Computed values

With SevenNet-l3i5 (machine-learned potential), we obtain for Rb4TeSeS4 (Cm) a volume of 34.1 Å³/atom. With r²SCAN, we obtain for geikielite (magnesium titanate) (R-3) (under biaxial strain of +3% in the (11-20) plane) (remark: without LO-TO splitting) a highest zone-center phonon of 702 cm-1. In experiments on unstrained MgTiO3 (R-3), the highest zone-centre phonon is 714 cm⁻¹ (powder, 293 K, Raman spectroscopy). With r²SCAN, we obtain for calcium fluoroberyllate (I41/a) (strained +5.4% in shear between [110] and [001]) (remark: without LO-TO splitting) a highest zone-center phonon of 794 cm-1. Calculations on Sr5CaGa4As8 (C2) with HSE yield a formation energy of -1.01 eV/atom. Calculations on ScGaAl2N4 (P3m1) with PET-OMat-S (machine-learned potential) yield a lowest optical phonon at the zone centre (negative if imaginary) of 115.2 cm⁻¹, a mean lattice thermal conductivity at 300 K of 68.01 W/(m K), a lattice thermal conductivity across the c axis at 300 K of 85.87 W/(m K), a lattice thermal conductivity along the c axis at 300 K of 32.28 W/(m K) and a mean lattice thermal conductivity at 300 K with a single isotope of each element of 69.48 W/(m K). With TM, we obtain for Al2BiSbTe4 (P2/m) (at 2 GPa) a volume of 25.8 Å³/atom. Calculations on Rh2In3 (P-3m1) (external pressure of 16 GPa) with r²SCAN yield a volume of 17.4 Å³/atom. With r2SCAN+D4, we obtain for Sr2SF2 (I4/mmm) a volume of 19.3 Å³/atom.